DFT results

compound & symmetry & theory & result & expt. \\
\hline
GaRuSbO₆ & P4₂nm & r²SCAN and HSE06 & clamped-ion dielectric permittivity ε(∞) 5.23; phonon contribution to the static permittivity 9.42; index of refraction 2.29; linear birefringence 0.200; R (below Eg) 0.153; electronic polarizability 13.5 Å³ per formula unit & - \\
TeSe₂ & C2 & r²SCAN and r²SCAN+rVV10 & clamped-ion dielectric permittivity ε(∞) 15.9; phonon contribution to the static permittivity 3.97; index of refraction 3.98; linear birefringence 0.990; R (below Eg) 0.358; electronic polarizability 17.2 Å³ per formula unit & - \\
Bi₂Te₃ & R3m & HSE06 & clamped-ion dielectric permittivity ε(∞) 18.3; index of refraction 4.28; linear birefringence 0.708; R (below Eg) 0.386; electronic polarizability 36.1 Å³ per formula unit & Bi2Te3 (R-3m): electronic permittivity 50 (single crystal, along c, infrared optics); Bi2Te3 (phase not stated): refractive index 9.2 (mean over infrared transmission region) \\
cuspidine-type La₄Ga₂O₉ & - & HSE06 & clamped-ion dielectric permittivity ε(∞) 3.51; index of refraction 1.87; linear birefringence 0.018; R (below Eg) 0.093; electronic polarizability 26.7 Å³ per formula unit & - \\